DFT results

According to mBEEF, α-Sr2VO4 in I4/mmm (+1.6% biaxial strain in the (100) plane) has a density of states within about 0.2 eV of the Fermi level of 0.279 states/eV per atom, a spin polarisation near the Fermi level of 99.83 % and a largest spin moment on one atom of 1.058 μB.
According to hybrid DFT (HSE06), hexagonal RhAl<sub>3</sub> in P6<sub>3</sub>/mmc has a density of states within about 0.2 eV of the Fermi level of 0.148 states/eV per atom, a shear modulus (Hill average) of 64.90 GPa, a Young's modulus (Hill average) of 170.1 GPa, an elastic constant C11 of 253.7 GPa, an elastic constant C12 of 161.2 GPa and an elastic constant C13 of 48.11 GPa.
At the HSE12 level, cubic Sc<sub>3</sub>ZrO in Pm-3m (with the lattice vectors of Y<sub>3</sub>ZrO) shows a density of states within about 0.2 eV of the Fermi level of 0.914 states/eV per atom.
As measured, TiAu (Pmma) has an ordered moment of 0.15 μB (orthorhombic Pmma, for Ti, neutron diffraction). At the r2SCAN+SOC level, B19 TiAu martensite shows a density of states within about 0.2 eV of the Fermi level of 0.762 states/eV per atom, a largest spin moment on one atom of 0.875 μB and a largest orbital moment on one atom, in size of 0.007 μB.
According to optB88-vdW, tetragonal BaCaLa<sub>2</sub>Cu in P4/mmm has a density of states within about 0.2 eV of the Fermi level of 1.421 states/eV per atom.
At the r2SCAN-L level, trigonal Hf<sub>2</sub>S in P-3m1 shows a density of states within about 0.2 eV of the Fermi level of 0.264 states/eV per atom and a mean Fermi velocity of 4.962 10⁵ m/s.
According to hybrid DFT (HSE06), NiAs-type TiS (under biaxial strain of -1.6% in the (10-10) plane) (remark: doubtful: the average over energy may be far from the value at the Fermi level itself, and can even change the other way) has a density of states within about 0.2 eV of the Fermi level of 0.325 states/eV per atom.
At the TM level, Ta2CrFe in Fm-3m (+2% biaxial strain in the (001) plane) shows a density of states within about 0.2 eV of the Fermi level of 0.370 states/eV per atom, a mean Fermi velocity of 3.411 10⁵ m/s, an energy relative to the unstrained cell of 18.43 meV/atom and a mean in-plane stress, positive in tension of 10.08 GPa.
According to r2SCAN+SOC, CaZnSn in P63/mmc has a density of states within about 0.2 eV of the Fermi level of 0.160 states/eV per atom.
According to r2SCAN+SOC, orthorhombic TiIr in Cmcm (with the lattice vectors of VIr) has a density of states within about 0.2 eV of the Fermi level of 0.716 states/eV per atom.
At the DFT-PBEsol level, Y2Ag3 in I4/mmm (on the lattice of Sc2Ag3) shows a density of states within about 0.2 eV of the Fermi level of 0.620 states/eV per atom, a Drude plasma energy (mean over directions) of 4.498 eV, a Drude plasma energy (in the basal plane) of 4.721 eV, a Drude plasma energy (along c) of 4.014 eV, a resistivity times mean free path, ρλ (mean over directions) of 12.00 10⁻¹⁶ Ω m² and a resistivity times mean free path, ρλ (in the basal plane) of 11.39 10⁻¹⁶ Ω m².
According to hybrid DFT (HSE06), cubic Ti<sub>4</sub>N in Pm-3m has a density of states within about 0.2 eV of the Fermi level of 0.610 states/eV per atom.
At the DFT-PBEsol level, monoclinic Ni<sub>2</sub>AgAu in P2/m shows a density of states within about 0.2 eV of the Fermi level of 1.146 states/eV per atom, a mean Fermi velocity of 2.665 10⁵ m/s, a spin polarisation near the Fermi level of -61.22 %, a shear modulus (Hill average) of 60.57 GPa, a Young's modulus (Hill average) of 163.1 GPa and a largest spin moment on one atom of 0.410 μB.
According to hybrid DFT (HSE06), C49 HfSi<sub>2</sub> (under biaxial strain of +1% in the (010) plane) has a density of states within about 0.2 eV of the Fermi level of 0.242 states/eV per atom, an energy relative to the unstrained cell of 3.162 meV/atom and a mean in-plane stress, positive in tension of 2.908 GPa.
According to DFT (r2SCAN), hexagonal LuAgSn in P6<sub>3</sub>mc has a density of states within about 0.2 eV of the Fermi level of 0.138 states/eV per atom, a Drude plasma energy (mean over directions) of 2.232 eV, a Drude plasma energy (in the basal plane) of 2.518 eV, a resistivity times mean free path, ρλ (mean over directions) of 61.81 10⁻¹⁶ Ω m², a resistivity times mean free path, ρλ (in the basal plane) of 49.89 10⁻¹⁶ Ω m² and a resistivity times mean free path, ρλ (along c) of 118.4 10⁻¹⁶ Ω m².
According to DFT (LDA), cubic Ni<sub>3</sub>In in Pm-3m has a density of states within about 0.2 eV of the Fermi level of 1.189 states/eV per atom, a mean Fermi velocity of 2.192 10⁵ m/s, a spin polarisation near the Fermi level of -26.05 % and a largest spin moment on one atom of 0.173 μB.
According to hybrid DFT (HSE06), tetragonal Sc<sub>2</sub>CoPd in P4/mmm has a density of states within about 0.2 eV of the Fermi level of 0.347 states/eV per atom, a spin polarisation near the Fermi level of 30.94 % and a largest spin moment on one atom of 1.666 μB.
According to DFT (r2SCAN), tetragonal TiRhNi<sub>2</sub> in I4/mmm has a density of states within about 0.2 eV of the Fermi level of 0.630 states/eV per atom, a mean Fermi velocity of 2.694 10⁵ m/s, a spin polarisation near the Fermi level of -48.66 % and a largest spin moment on one atom of 0.519 μB.
According to rVV10, tetragonal TiCu<sub>3</sub>Zn<sub>4</sub> in P4/mmm has a density of states within about 0.2 eV of the Fermi level of 0.514 states/eV per atom.
According to DFT-PBEsol, cubic ScPdSn in F-43m has a density of states within about 0.2 eV of the Fermi level of 0.934 states/eV per atom, a mean Fermi velocity of 3.384 10⁵ m/s, a shear modulus (Hill average) of 34.64 GPa, a Young's modulus (Hill average) of 93.61 GPa, an elastic constant C11 of 155.6 GPa and an elastic constant C12 of 79.28 GPa.
At the LDA (VWN) level, hexagonal ZrSi<sub>2</sub> in P6/mmm shows a density of states within about 0.2 eV of the Fermi level of 0.524 states/eV per atom and a mean Fermi velocity of 7.238 10⁵ m/s.
At the PBEsol+SOC level, cubic MgZrNi<sub>2</sub> in Fm-3m (+2.25% shear deformation between [001] and [110]) shows a density of states within about 0.2 eV of the Fermi level of 0.717 states/eV per atom and a mean Fermi velocity of 4.442 10⁵ m/s.
According to r2SCAN+SOC, monoclinic Ca<sub>4</sub>Cu<sub>3</sub>AuGa<sub>2</sub> in Cm (under biaxial strain of +1% in the (001) plane) has a density of states within about 0.2 eV of the Fermi level of 0.460 states/eV per atom, an energy relative to the unstrained cell of 1.612 meV/atom and a mean in-plane stress, positive in tension of 1.163 GPa.
According to DFT (r2SCAN), cubic ordered Ba<sub>0.75</sub>Sr<sub>0.25</sub> in Fm-3m has a density of states within about 0.2 eV of the Fermi level of 1.470 states/eV per atom, a mean Fermi velocity of 2.633 10⁵ m/s, a Drude plasma energy (mean over directions) of 2.465 eV and a resistivity times mean free path, ρλ (mean over directions) of 27.65 10⁻¹⁶ Ω m².
At the r2SCAN+SOC level, Ti2Ta in Cmcm shows a density of states within about 0.2 eV of the Fermi level of 1.165 states/eV per atom.
At the LAK level, cubic AgCuSb in F-43m (under biaxial strain of -4.5% in the (001) plane) shows a density of states within about 0.2 eV of the Fermi level of 0.371 states/eV per atom, a mean Fermi velocity of 8.724 10⁵ m/s and a mean in-plane stress, positive in tension of -3.678 GPa.
At the DFT (LDA) level, SrZnAg in P-6m2 (on the lattice of SrAuAg) shows a density of states within about 0.2 eV of the Fermi level of 0.598 states/eV per atom.
According to DFT (r2SCAN), A15 V3Pt in Pm-3n (-1.5% uniaxial strain along [110]) has a density of states within about 0.2 eV of the Fermi level of 1.354 states/eV per atom, an energy relative to the unstrained cell of 2.447 meV/atom and a uniaxial stress, positive in tension of -4.016 GPa.
At the DFT (r2SCAN) level, Ta2V3Re in R-3m shows a density of states within about 0.2 eV of the Fermi level of 0.422 states/eV per atom.
According to r2SCAN+rVV10, tetragonal Ti<sub>2</sub>MoNi in P4/mmm has a density of states within about 0.2 eV of the Fermi level of 0.868 states/eV per atom and a mean Fermi velocity of 3.198 10⁵ m/s.
At the hybrid DFT (HSE06) level, rhombohedral Mo<sub>2</sub>Si<sub>3</sub>C<sub>5</sub> in R3m (uniaxial strain ε = -1.5% along [0001]) shows a density of states within about 0.2 eV of the Fermi level of 0.215 states/eV per atom, an energy relative to the unstrained cell of 3.445 meV/atom and a uniaxial stress, positive in tension of -6.726 GPa.
According to SCAN+rVV10, MgRh2NiC in P4/mmm has a density of states within about 0.2 eV of the Fermi level of 0.251 states/eV per atom.